Calculated properties

DFT (PBEsol) run on In₂Ga₄AlSb₇ (space group Imm2, #44) finished: volume = 30.4 Å³/atom
DFT-LDA run on MgHfP2 (space group R-3m) finished: volume = 17.8 Å³/atom
PBE+D3(BJ) run on SO₂ (space group Pmc2₁, #26) (remark: doubtful) finished: volume = 14.4 Å³/atom [measured: SO2 (Aea2): volume 18.45 Å³/atom (143 K, diffraction)]
PET-OMat-S (machine-learned potential) run on MnRhAs (space group P6̄2m, #189) finished: volume = 15.0 Å³/atom [measured: volume 15.02 Å³/atom (diffraction)]